When Au2 Sr1 (Fd3̄m) is calculated with DFT-r2SCAN, the average volume per atom is 23.0 Å^3/atom. When Au2 Sr1 (Imma) is measured, the volume is 24.15 Å³/atom (diffraction).
When H6 Lu1 Rb1 Ru1 (F4̄3m) is calculated with DFT-PBEsol, the average volume per atom is 10.9 Å^3/atom.
When Pb4SiGe3 (P3m1) (-0.75% biaxial strain in the (10-10) plane) is calculated with DFT-r2SCAN, the average volume per atom is 31.0 Å^3/atom.
We ran DFT-r2SCAN on NbIr2 (I4/mmm) and found that its average volume per atom is 15.8 Å^3/atom.
We ran DFT-HSE06 on Al1 P1 (I4/m) (at 1 GPa) (remark: doubtful: the cell isn't fully relaxed) and found that its calculated Eg is 0.00 eV. In experiments on Al1 P1 (F-43m) at ambient pressure, the band gap is 2.45 eV (300 K).
When Hf1 Mo4 Se10 (P3̄m1) is calculated with optB88-vdW, the calculated Eg is 0.00 eV.
We ran vdW-DF-cx on BeZnSe2 (Cm) (remark: doubtful: it includes the strain energy of another functional's geometry) and found that its formation enthalpy is -0.77 eV/atom.
We ran DFT-HSE06 on ScGa2AlN4 (R-3m) (on the lattice of ScIn2AlN4) and found that its calculated direct gap Eg,dir is 2.780 eV.
When Al2 In3 N8 Sc3 (P2/m) is calculated with DFT-PBEsol, the average volume per atom is 11.0 Å^3/atom.
When As3 Ge1 P1 Sn1 Zn2 (P1) is calculated with DFT-PBEsol (remark: doubtful: the gap is so narrow that the bands may be inverted), the directional harmonic mean hole mass ⟨1/mh*⟩⁻¹ is 0.065 m₀.
We ran PET-OMat-S (machine-learned potential) on SrCu2P (I-4m2) and found that its elastic stiffness coefficient c44 is 28.23 GPa, its VRH Poisson's ratio is 0.287, its longitudinal wave velocity of the polycrystalline aggregate is 4.558 km/s, its polycrystalline transverse sound velocity is 2.490 km/s and its Debye temperature ΘD from the average sound velocity is 304.3 K.
We ran DFT-r2SCAN on Cu1 Hf1 Zr2 (P4/mmm) (+0.8% biaxial strain in the (001) plane) and found that its average DOS within approximately ±0.2 eV of the Fermi level is 0.814 states/eV per atom, its mean Fermi speed is 2.866 10⁵ m/s, its energy difference ΔE with respect to the unstrained lattice is 1.220 meV per atom and its average of the two in-plane principal stresses (tension taken as positive) is 1.109 GPa.